DFT results

B<sub>2</sub>F<sub>2</sub>O<sub>3</sub>Sn in P31m was studied in PBE, where its static dielectric constant equals 10.9. ZrNbO3(PO4) in P-3 was studied in r2SCAN, where its static dielectric constant equals 8.6. Within r2SCAN, MoO3 in Pc is found to have a static dielectric constant of 20.2. In the lab, MoO3 (Pnma) shows a static permittivity of 18 (298 K, at 1-40 kHz). Within HSE06, geikielite (magnesium titanate) in R-3 is found to have a static dielectric constant of 18.0. In experiments on it, the static permittivity is 17 (ceramic, at 1 MHz). B<sub>2</sub>Ca<sub>2</sub>KNaO<sub>6</sub> in P-6 was studied in r2SCAN, where its static dielectric constant equals 9.1. Within r2SCAN, ClO<sub>12</sub>Re<sub>3</sub>Sr<sub>2</sub> in P-1 is found to have a static dielectric constant of 5.4. AlNaS<sub>2</sub> in I-42d was studied in r2SCAN+rVV10, where its static dielectric constant equals 7.2. Within r2SCAN+rVV10, ErSCl in Pmmn is found to have a static dielectric constant of 10.1. Fe2P-type barium chloride was studied in r2SCAN, where its static dielectric constant equals 10.8. When BaCl2 (Pnma) is measured, the static permittivity is 11.4 (298 K, at 60 MHz). Within PBEsol, Ac<sub>2</sub>HfMgO<sub>6</sub> in P2<sub>1</sub>/c is found to have a static dielectric constant of 37.0. barium zincate in I-42d was studied in r2SCAN, where its static dielectric constant equals 17.4. La3InO6 in Cmc21 was studied in r2SCAN, where its static dielectric constant equals 17.7. tetragonal Cl<sub>5</sub>CsPb<sub>2</sub> in I4/mcm was studied in r2SCAN+rVV10, where its static dielectric constant equals 24.7. Bi<sub>2</sub>C<sub>3</sub>N<sub>6</sub> in R-3c was studied in r2SCAN, where its static dielectric constant equals 32.4. silver bismuth sulfide in R-3m was studied in r2SCAN+rVV10, where its static dielectric constant equals 72.5. Within r2SCAN, Ba<sub>2</sub>O<sub>6</sub>TiZr in Fm-3m is found to have a static dielectric constant of 129.7. CN<sub>4</sub>Ti<sub>2</sub> in P-3m1 was studied in r2SCAN+rVV10, where its static dielectric constant equals 26.9. As<sub>11</sub>P<sub>3</sub>Sr<sub>3</sub> in P1 was studied in r2SCAN+rVV10, where its static dielectric constant equals 14.5. Ca3Zn3Te2O12 in Ia-3d was studied in r2SCAN, where its static dielectric constant equals 10.1. Within r2SCAN+U, lithium cobalt oxide in R3m is found to have a static dielectric constant of 13.7. Within r2SCAN, α-PbO2-type GeO2 in Pbcn is found to have a static dielectric constant of 13.0. Experimentally, GeO2 (P42/mnm) has a static permittivity of 14.5 (single crystal, in the basal plane, infrared reflectance). calcium hexafluorozirconate in P-1 was studied in r2SCAN, where its static dielectric constant equals 10.4. Within r2SCAN, K<sub>2</sub>O<sub>4</sub>ScY in C2/m is found to have a static dielectric constant of 17.0. Be<sub>2</sub>F<sub>6</sub>KLi in I-42d was studied in r2SCAN+rVV10, where its static dielectric constant equals 5.3.